Pu2Br5 (space group P2_1/m, monoclinic) | r2SCAN+rVV10 | g(EF) 0.86 per eV per atom
Cs2NpBr4F2 (space group C2/m, monoclinic) | r2SCAN+U | abs(CQ) for Br 87.4 MHz | highest Br NQR frequency 45.8 MHz | Vzz(F) 3.62 ×10²¹ V/m² | EFG asymmetry (F) 0.27
C32H28MnO10 (space group P-1, triclinic) | r2SCAN+rVV10 shifted to the HSE06 gap | calculated absorption onset energy minus bandgap 0.32 eV | lowest photon energy with direct absorption coefficient α_dir ≥ 10 μm⁻¹ 3.46 eV | α at 589 nm (direct transitions only) 0.00 per μm | ideal solar cell efficiency η (thickness L = 0.5 μm, direct absorption) 4.3 %
RbVOF4 (space group P2_1/c, monoclinic) | DFT (r2SCAN) | 4p-projected electron count per Rb site in the occupied bands 6.0 | VBM-referenced center of mass of the occupied Rb 4p partial DOS -6.54 eV | 3d-projected electron count per V site in the occupied bands 2.7 | VBM-referenced center of mass of the occupied V 3d partial DOS -2.75 eV | 2p-projected electron count per O site in the occupied bands 4.5 | VBM-referenced center of mass of the occupied O 2p partial DOS -1.05 eV
Ca3Si8P14 (space group P2_1/c, monoclinic) | DFT (r2SCAN) | E(VB) − E(VB−1) 0.19 eV
K2PtP2 (space group Cmcm, orthorhombic) | r2SCAN + SOC | VB spin splitting 0.00 meV | valence-band spin-splitting strength αv 0.00 eV Å | spin-splitting energy ΔE (CB) 0.00 meV | conduction-band spin-splitting coefficient α 0.00 eV Å
TaPd2Au (space group Pmmm, orthorhombic) | DFT (r2SCAN) | real dielectric function ε1(633 nm) 5.8 | imaginary permittivity ε″ at 633 nm 21
Ag4Zn4In (space group I4/mmm, tetragonal) | DFT (r2SCAN) | first-neighbor distance r(Zn–Zn) 2.71 Å | distance between the nearest silver and zinc atoms 2.81 Å | distance between the nearest silver and indium atoms 2.85 Å
LaMnC2 (space group Amm2, orthorhombic) | DFT (r2SCAN) | worst-axis resistivity scaling figure of merit ρ0 × λ 58.8 ×10⁻¹⁶ Ω m² | transport spin polarization Pt -19 %
Cs3La2YTe6 (space group C2/m, monoclinic) | r2SCAN+rVV10 | Vzz(La) 2.33 ×10²¹ V/m² | EFG asymmetry (La) 0.07 | abs(CQ) for La 11.6 MHz | highest La NQR frequency 2.48 MHz | Vzz(Y) 0.29 ×10²¹ V/m² | EFG asymmetry (Y) 0.61
CaPu2I6 (space group C2/m) | r2SCAN+rVV10 | average net Bader charge per Ca atom 1.50 e | average net Bader charge per Pu atom 1.42 e | average net Bader charge per I atom -0.72 e
Y5Pd2In (space group I4/mcm, tetragonal) | DFT (r2SCAN) | average net Bader charge per Y atom 1.39 e | average net Bader charge per Pd atom -2.20 e | average net Bader charge per In atom -2.49 e
Li2ScInCl6 (space group R-3) | r2SCAN+rVV10 | abs(CQ) for Sc 1.93 MHz | highest Sc NQR frequency 0.414 MHz | Vzz(In) -3.66 ×10²¹ V/m² | EFG asymmetry (In) 0.00 | abs(CQ) for In 68.4 MHz | highest In NQR frequency 11.4 MHz
CuAl (space group Pnma, orthorhombic) | DFT (r2SCAN) | ε2^inter(3 eV) 21 | ε2^inter(5 eV) 5.7
DyRhZn (space group Pnma, orthorhombic) | DFT (r2SCAN) | g(EF) 0.44 per eV per atom
Mn2Ti3O8 (space group C2/m, monoclinic) | r2SCAN+U | bulk modulus B0 155 GPa
ordered K0.5Na0.5SnI3 (space group R3, rhombohedral), Mössbauer signal from 119Sn nuclei | r2SCAN+rVV10 | average isomer shift relative to CaSnO3 or SnO2 3.95 mm/s
Sr4Pd3Ge (space group Pmm2, orthorhombic) | DFT (r2SCAN) | real dielectric function ε1(633 nm) 1.7 | imaginary permittivity ε″ at 633 nm 12
Au3Cd (space group I4/mmm, tetragonal) | DFT (r2SCAN) | abs. cross section per particle volume (small sphere in water, 400–700 nm) 27 μm²/μm³ | abs. cross section per particle volume (small sphere in water, 700–1350 nm) 0.98 μm²/μm³
La10GaSi5 (space group C2, monoclinic) | DFT (r2SCAN) | La-5d N(EF) per eV per La atom 0.96 | La-4f N(EF) per eV per La atom 0.090 | Ga-4s N(EF) per eV per Ga atom 0.020 | Ga-4p N(EF) per eV per Ga atom 0.29 | Si-3p N(EF) per eV per Si atom 0.16
AcSF (space group P4/nmm, tetragonal) | r2SCAN shifted to the HSE06 gap | long-wavelength limit of the optical refractive index n∞ 2.16 | electronic contribution to the dielectric constant 4.66 | real refractive index (589 nm) 2.23 | long-wavelength birefringence 0.093 | optical anisotropy Δn (589 nm) 0.111 | reciprocal dispersive power 24
CrRh5Ir2 (space group I4/mmm, tetragonal) | DFT (r2SCAN) | reflectance at 450 nm 72 % | reflectance at 550 nm 76 % | reflectance at 633 nm 76 % | reflectance at 650 nm 76 %
CrMnPtZn (space group F-43m, cubic) | DFT (r2SCAN) | site-resolved magnetic moment (Cr) -3.20 μB | site-resolved magnetic moment (Mn) 3.89 μB | site-resolved magnetic moment (Pt) 0.23 μB
TlSrSBr (space group R3m, rhombohedral) | r2SCAN+rVV10 | distance between the nearest strontium and sulfur atoms 2.93 Å | distance between the nearest thallium and sulfur atoms 3.06 Å | distance between the nearest strontium and bromine atoms 3.10 Å
Pd2Pt12B5 (space group C2/m, monoclinic) | DFT (r2SCAN) | worst-axis resistivity scaling figure of merit ρ0 × λ 26.0 ×10⁻¹⁶ Ω m²
hexagonal potassium germanium fluoride (space group P6_3mc, hexagonal) | DFT (r2SCAN) | volume 14.5 A^3/atom; vs experiment: K2GeF6 (P-3m1): volume 14.13 Å³/atom (diffraction)
Ba2In3PaTe6 (space group C2/m, monoclinic) | r2SCAN+rVV10 | calculated Eg (direct) 0.77 eV | calculated Eg (with SOC) 0.60 eV
La3Au9Ga2 (space group Immm, orthorhombic) | DFT (r2SCAN) | ε2^inter(0.5 eV) 85 | ε2^inter(0.75 eV) 68 | ε2^inter(1 eV) 49 | ε2^inter(1.25 eV) 33 | ε2^inter(1.5 eV) 26 | ε2^inter(2 eV) 14
Y3CoGa3 (space group C2/m) | DFT (r2SCAN) | calculated electronic band gap 0.00 eV
Sr2(O2)Br3 (space group C2/m) | r2SCAN+rVV10 | total magnetic moment per atom 0.00 Bohr magnetons per atom
K2MgSiSe4 (space group I-42m, tetragonal) | r2SCAN+rVV10 | distance between the nearest silicon and selenium atoms 2.30 Å | distance between the nearest magnesium and selenium atoms 2.60 Å | first-neighbor distance r(K–K) 3.28 Å
disodium tetratellurite (space group P-1, triclinic) | r2SCAN shifted to the HSE06 gap | long-wavelength limit of the optical refractive index n∞ 2.01 | electronic contribution to the dielectric constant 4.03 | real refractive index (589 nm) 2.07 | long-wavelength birefringence 0.192 | optical anisotropy Δn (589 nm) 0.219 | reciprocal dispersive power 22